Computed values

MACE-MPA-0 (machine-learned potential) gives ordered Sn0.75Ge0.25Te (space group P2/c, #13) (under uniaxial strain of +3% in the [001] direction) an E_strained − E_unstrained of 3.284 meV atom⁻¹ and a σ_uniaxial (tensile > 0) of 1.141 GPa.
HSE06 hybrid DFT gives Mo6SnPb (space group Pm-3, #200) (remark: doubtful: it includes the strain energy of another functional's geometry) a formation energy of 0.24 eV/atom.
r2SCAN meta-GGA predicts that TiTaNbMo6 (space group P312, #149) (biaxially strained by -0.75% in the (0001) plane) has a volume per atom of 16.1 Å^3/atom.
r2SCAN meta-GGA predicts that TiMoAl6 (space group C2/m, #12) has a mean bond length between the Mo site and its 12 nearest neighbours of 2.786 Å.
DFT (PBEsol) gives Ir3Ag2Cu2 (space group I4mm, #107) a formation energy of 0.20 eV/atom.
HSE06+D3(BJ) predicts that MnC2N2S2 (space group C2/m, #12) (FM configuration) has a calculated E_gap of 3.26 eV. When MnC2N2S2 (C2/m) is measured, the band gap is 4.2 eV (powder, diffuse reflectance).
HSE06 hybrid DFT gives fergusonite LuTaO4 (space group C2/c, #15) (biaxially strained by +1% in the (100) plane) a lattice parameter a of 6.934 Å, a b-axis lattice constant of 10.98 Å, a lattice parameter c of 5.079 Å, a mass per unit volume of 9.592 g/cc, a ⟨dNN⟩ of 1.956 Å and a minimum first-shell distance around Ta of 1.863 Å. Experimentally, unstrained LuTaO4 (phase not stated) has a density of 9.75 g/cm³.
PET-OMAD-S (machine-learned potential) predicts that InAl3PSb3 (space group R3m) has a volume per atom of 28.1 Å^3/atom.
r2SCAN meta-GGA gives Ta2Mo9 (space group C2/m, #12) (+1.5% shear deformation between [001] and [010]) a mean density of states in a window of roughly ±0.4 eV centred on EF of 0.480 states/eV per atom, an E_strained − E_unstrained of 1.193 meV atom⁻¹ and a shear stress σs of 1.592 GPa.
r2SCAN+rVV10 gives ordered Mo0.75W0.25Te2 (space group Imm2, #44) a formation energy of -0.25 eV/atom.
HSE06 hybrid DFT predicts that AgAl3Bi2Se2 (space group P-4m2, #115) (at 1 gigapascals) has a lattice parameter a of 4.263 Å, a lattice parameter c of 12.24 Å, a mass per unit volume of 5.708 g/cc, a ⟨dNN⟩ of 2.580 Å, a minimum first-shell distance around Al of 2.484 Å and a maximum first-shell bond length around aluminum of 2.686 Å.
r2SCAN meta-GGA gives Y2Cu4As5 (space group I4/mmm, #139) (under uniaxial strain of +0.8% in the [110] direction) a calculated E_gap of 0.00 eV.